crystal  symmetry  case  method  result  experimental value
orthorhombic GeS  -  -  HSE  calculated band gap 1.73 eV  band gap 1.65 eV (orthorhombic, direct)
cubic BaZrO3  Pm-3m  -  GGA-PBE  ω_max(Γ) with LO-TO splitting 662 cm⁻¹  -
CaFe2O4-type SrIn2O4  -  -  HSE06+D3  unit-cell edge length a 9.734 Å; lattice parameter b 3.243 Å; unit-cell parameter c 11.417 Å  a = 9.809, b = 3.265, c = 11.449 Å (diffraction, on the paper's own axes)
body-centered cubic K  -  -  revPBE+D3  polycrystalline shear modulus G 1.57 GPa; isotropic modulus of elasticity E 4.16 GPa; effective isotropic Poisson ratio 0.326; elastic modulus C11 4.7 GPa; elastic modulus C12 3.6 GPa; elastic modulus C13 3.6 GPa  shear modulus 1.27 GPa (bcc, 90 K), Young's modulus 3.52 GPa, Poisson's ratio 0.35 (bcc, 298 K, annealed), C11 4.16 GPa (6 K), C12 3.15 GPa (single crystal)
Ni2SiO4 spinel  -  -  r²SCAN  heat of formation -1.96 eV per atom  formation enthalpy -1390 kJ/mol (powder, 298.15 K)
intermetallic Rh2VSn  I4/mmm  -  GGA-PBE  spin magnetic moment μ_S on the vanadium atom 1.12 μ_B  -
NaH3Se2O6  P21/c  on the r2SCAN structure  r2SCAN0  calculated direct gap E_g^dir 6.98 eV  optical gap 4.9 eV (single crystal, 298 K, approximate value, optical absorption edge)
beryllium aluminum oxide BeAl6O10  P21/c  -  BLYP  unit-cell edge length a 9.063 Å; lattice parameter b 14.050 Å; unit-cell parameter c 9.704 Å; β angle 90.02 °  -
intermetallic TiCoSn  F-43m  -  r2SCAN0  net spin moment 0.33 Bohr magnetons per atom  saturation moment per atom 0.119 μB (C1_b half-Heusler)
spinel CdCr2S4  -  -  HSE  calculated direct gap E_g^dir 2.12 eV  -
intermetallic CeAl2  Fd-3m  -  optB86b-vdW  heat of formation -0.45 eV per atom  formation enthalpy -42 kcal/mol (298 K)
La3CuO2S3  Pnma  -  r2SCANh  heat of formation -2.74 eV per atom  -